Simulation summary

r2SCAN+rVV10 gives a (021)-oriented Ba₃Ir surface in Cmcm, no. 63 a surface energy σ of 0.28 J m-2.
r2SCAN, with independent particles predicts that Hf₇GaO in P3m1, no. 156 has an optical constant k of the film at 248 nm of 2.11 and a 248 nm refractive index (RI) of the film of 1.76.
r2SCAN+D4 predicts that Zr₅N₄ in P3̄m1, no. 164 has a mass density of 7.06 g/cc, an energy relative to the most stable decomposition products of 20 meV per atom and a density of states at the Fermi energy of 0.46 per eV per atom.
rev-vdW-DF2 predicts that PbCO₃ in R32, no. 155 has a volume per atom of 15.1 A^3/atom. Experiment gives PbCO3 (Pnma) a volume of 13.54 Å³/atom (diffraction).
r2SCAN, harmonic predicts that BaPbSi2O6 in Cmcm has a min ω_opt(Γ) (r2SCAN, < 0 if imaginary) of 51 cm-1, a highest q = 0 phonon frequency from the analytic part of the r2SCAN dynamical matrix of 1116 cm-1, a softest cell-doubling zone-boundary phonon in r2SCAN (imaginary frequencies given as negative) of 17 cm-1, a frequency of the most unstable phonon mode from r2SCAN (negative, or 0 if all modes are stable) of 0 cm-1, a highest frequency in the r²SCAN phonon dispersion of 1160 cm-1 and a r2SCAN phonon frequency averaged over all modes of 418 cm-1.
r2SCAN+rVV10 gives Cs₂Te₂S in Cc, no. 9 (spin-restricted) a volume per atom of 40.3 A^3/atom.
PBEsol, with independent particles gives LiYSi in P6₃/mmc, no. 194 (gap: HSE06, wavelength: 365, period: 100, width: 30, height: 150) a 365 nm refractive index (RI) of the film of 2.49 and an optical constant k of the film at 365 nm of 1.92.
r2SCAN gives Y2O2Te in I4/mmm a static k value of 23.4.
r2SCAN gives cubic HfO₂ a formation enthalpy of -3.76 eV atom⁻¹. In experiments on HfO2 (monoclinic, P21/c), the formation enthalpy is -1113 kJ/mol (298 K).
r2SCAN predicts that Li2NiGeO4 in P2/c has a volume per atom of 8.7 A^3/atom.
G₀W₀@r2SCAN predicts that alpha-NaAlO₂ has a smallest vertical quasi-particle gap at the G₀W₀ level with an r²SCAN reference of 8.52 eV and a minimum direct gap minus fundamental gap from G0W0 on top of r2SCAN of 0.00 eV.
r2SCAN gives a (001)-oriented ReOsGaAl₂Si surface in C2, no. 5 (remark: may be polar) a surface energy σ of 2.11 J m-2.
r2SCAN+rVV10 gives CuTeSeI in P2₁/c, no. 14 a volume per atom of 29.6 A^3/atom.
r2SCAN+U gives BiMnO₃ in R3, no. 146 a mass density of 8.33 g/cc and a density of states at the Fermi energy of 0.045 per eV per atom. In experiments on BiMnO3 (perovskite), the density is 8.43 g/cm³ (from unit-cell volume).
linear response in r2SCAN gives Nb₄MoGaAl₂ in Fmmm, no. 69 a λ_e-ph of 0.69.
r2SCAN gives antiperovskite Mg₃PN a mass density of 2.74 g/cc, an energy relative to the most stable decomposition products of 14 meV per atom and a cohesive energy of 3.54 eV atom⁻¹.